{"compound": "lithium silver oxide LiAg₃O₂", "space_group": "Ibam", "system": "biaxial ε∥ = -1%, (001) plane", "method": "SevenNet-l3i5+D3(BJ) (machine-learned potential)", "average volume per atom [Å^3/atom]": 13.8, "observed": "unstrained LiAg3O2 (Ibam): volume = 14.10 Å³/atom (diffraction)"}
{"compound": "strontium tantalum sulfide Sr₃Ta₂S₇", "space_group": "C2/m", "system": "P = 1 GPa", "method": "PBEsol", "average volume per atom [Å^3/atom]": 22.6}
{"compound": "bismuth titanium iron oxide Bi₂TiFeO₆", "space_group": "Amm2", "method": "MACE-MPA-0 (machine-learned potential)", "remark": "doubtful: it relaxed to a cell whose proportions differ from the given one's by over 8%", "average volume per atom [Å^3/atom]": 16.0}
{"compound": "Pb3GeTeSe3", "space_group": "Cm", "method": "r2SCAN", "average volume per atom [Å^3/atom]": 30.4}
{"compound": "tantalum vanadium oxide TaVO₅", "space_group": "Pm", "method": "PET-MAD-S 1.6 (machine-learned potential)", "average volume per atom [Å^3/atom]": 12.5, "observed": "TaVO5 (Pnma): volume = 16.19 Å³/atom (diffraction)"}
{"compound": "rock-salt RbCl", "space_group": "Fm3̄m", "method": "PET-MAD-S 1.6 (machine-learned potential)", "average volume per atom [Å^3/atom]": 36.2, "observed": "volume = 35.60 Å³/atom (diffraction)"}
{"compound": "indium gallium sulfide InGaS₂", "space_group": "P6̄m2", "system": "biaxial ε∥ = +4.5%, (0001) plane", "method": "r2SCAN+rVV10", "average volume per atom [Å^3/atom]": 25.3}
{"compound": "beta-Y₂Si₂O₇", "method": "PET-OMat-S (machine-learned potential)", "average volume per atom [Å^3/atom]": 13.3, "observed": "volume = 12.92 Å³/atom (280 K, diffraction)"}
{"compound": "MnFe3", "space_group": "C2/m", "method": "PBE", "remark": "doubtful", "average volume per atom [Å^3/atom]": 11.0}
{"compound": "mackinawite (FeS)", "space_group": "P4/nmm", "method": "rVV10", "average volume per atom [Å^3/atom]": 16.4, "observed": "volume = 17.03 Å³/atom (298 K, diffraction)"}
{"compound": "lithium osmium calcium oxide LiOsCa₂O₆", "space_group": "Fm3̄m", "method": "rVV10", "average volume per atom [Å^3/atom]": 11.4}
{"compound": "NaMgBO₃", "space_group": "C2/c", "method": "PBEsol", "average volume per atom [Å^3/atom]": 10.0, "observed": "volume = 10.02 Å³/atom (295 K, diffraction)"}
{"compound": "Al-Cu compound AlCu", "space_group": "R3̄m", "system": "biaxial ε∥ = +0.5%, (101̄0) plane", "method": "PBE", "average volume per atom [Å^3/atom]": 14.1, "observed": "unstrained AlCu (C2/m): volume = 14.03 Å³/atom (diffraction)"}
{"compound": "Cr-Fe compound CrFe₄", "space_group": "C2/m", "system": "under uniaxial strain of +2.4% in the [001] direction", "method": "PBEsol", "remark": "doubtful", "average volume per atom [Å^3/atom]": 11.1}
{"compound": "Ti-Mo compound TiMo", "space_group": "R3̄m", "method": "LDA", "average volume per atom [Å^3/atom]": 15.3}
{"compound": "Cd₄SSe₂Te", "space_group": "Cm", "method": "Stillinger-Weber (force field)", "average volume per atom [Å^3/atom]": 28.4}
{"compound": "tungsten niobium silicide WNbSi₄", "space_group": "Cmme", "method": "PBE", "average volume per atom [Å^3/atom]": 14.3}
{"compound": "westerveldite (FeAs)", "method": "rev-vdW-DF2", "average volume per atom [Å^3/atom]": 13.3, "observed": "volume = 13.81 Å³/atom (diffraction)"}
{"compound": "iridium molybdenum oxide IrMoO₅", "space_group": "Amm2", "system": "biaxial ε∥ = +0.8%, (001) plane", "method": "SevenNet-0 (machine-learned potential)", "average volume per atom [Å^3/atom]": 13.9}
{"compound": "MgHg2N2", "space_group": "P-3m1", "method": "PW91", "average volume per atom [Å^3/atom]": 14.5}
{"compound": "YB6", "space_group": "Pm-3m", "method": "PBEsol", "average volume per atom [Å^3/atom]": 9.7}
{"compound": "PtPdSTe", "space_group": "R3m", "method": "rev-vdW-DF2", "average volume per atom [Å^3/atom]": 20.5}
{"compound": "ZrHfSiGe", "space_group": "Pmmm", "method": "PBEsol", "average volume per atom [Å^3/atom]": 17.9}
{"compound": "MgCuO2", "space_group": "P21/m", "method": "PBEsol", "average volume per atom [Å^3/atom]": 9.9}
{"compound": "LiGa2", "space_group": "P6/mmm", "method": "MS2", "average volume per atom [Å^3/atom]": 16.5}
{"compound": "GaB₄N₅", "space_group": "R3m", "system": "biaxial ε∥ = +1%, (101̄0) plane", "method": "r2SCAN", "average volume per atom [Å^3/atom]": 7.0}
{"compound": "AlB₃P₄", "space_group": "P4̄3m", "method": "PBEsol", "average volume per atom [Å^3/atom]": 13.7}
{"compound": "benitoite (BaTiSi₃O₉)", "system": "biaxial ε∥ = -0.5%, (101̄0) plane", "method": "PET-OMat-S (machine-learned potential)", "average volume per atom [Å^3/atom]": 13.8, "observed": "unstrained BaTiSi3O9 (P-6c2): volume = 13.31 Å³/atom (diffraction)"}
{"compound": "Nb₂CN", "space_group": "P4/mmm", "method": "optB88-vdW", "average volume per atom [Å^3/atom]": 11.2}
{"compound": "CoSiH₃", "space_group": "Cmcm", "system": "P = 4 GPa", "method": "rVV10", "average volume per atom [Å^3/atom]": 7.6}
{"compound": "TaSi₃C₄", "space_group": "Pm", "system": "P = 3 GPa", "method": "PBEsol", "average volume per atom [Å^3/atom]": 11.6}
{"compound": "iridium platinum nickel silicide IrPt₂Ni₅Si₈", "space_group": "Pm", "system": "biaxial ε∥ = -1.2%, (001) plane", "method": "PET-MAD-S 1.6 (machine-learned potential)", "average volume per atom [Å^3/atom]": 12.8}